First-principles data

We ran PBE on cubic Mn₈RuZn₇Bi₈ (Fm3̄m) and found that its formation energy from the elements is 0.16 eV/atom.
When trigonal GaAl₂B₃As₆ (P3m1) is calculated with MACE-MPA-0 (machine-learned potential), the stiffness matrix element C44 is 31.85 GPa, the Hill-averaged Poisson ratio is 0.294, the estimated Vickers hardness (empirical correlation) is 5.412 GPa, the longitudinal sound speed in the polycrystalline material is 5.220 km s⁻¹, the polycrystalline shear wave velocity is 2.818 km s⁻¹ and the elastic-constant Debye temperature TD is 353.6 K.
We ran PBE on orthorhombic Sn₂SiGeO₈ (Immm) (+1% biaxial strain parallel to (001)) and found that its lowest zone-center optical phonon frequency (negative if imaginary) is 103.2 1/cm.
We ran rigid-ion Morse (force field) on MgZnO2 (C2/c) and found that its energy relative to the C2/m ordering is -0.001 meV/atom.
When monoclinic LiFe₃O₂F₆ (P2₁/c) is calculated with PBE+U, the formation energy from the elements is -2.50 eV/atom.
We ran PBE on TiVCu3Cd3 (P4mm) and found that its net magnetization is 0.07 μB/atom.
When Sn2SSeTe2 (Cm) is calculated with rVV10, the ρ_calc is 5.322 g cm⁻³, the average nearest-neighbor distance is 2.698 Å, the a is 25.61 Å, the b-axis length is 4.408 Å, the c lattice constant is 6.910 Å and the β (conventional cell) is 105.1 degrees.
We ran WC on trigonal Cu₂InGaO₄ (P3̄m1) and found that its electron band mass is 0.44 m_0.
We ran LDA on Ni2MnSi (Fm-3m) and found that its net magnetization is 0.88 μB/atom.
When hexagonal NbMoAl₆ (P6̄m2) is calculated with PBE, the cell volume per atom is 15.7 Å3/atom.
When A-type Y₂O₃ (P3̄m1) is calculated with PBEsol (remark: without LO-TO splitting), the highest phonon wavenumber at q = 0 (without LO–TO splitting) is 504 1/cm. Experimentally, Y2O3 (Ia-3) has a highest zone-centre phonon of 592 cm⁻¹ (powder, Raman).
We ran rSCAN on ZnGePAs (R3m) and found that its theoretical VBM–CBM gap is 0.00 eV.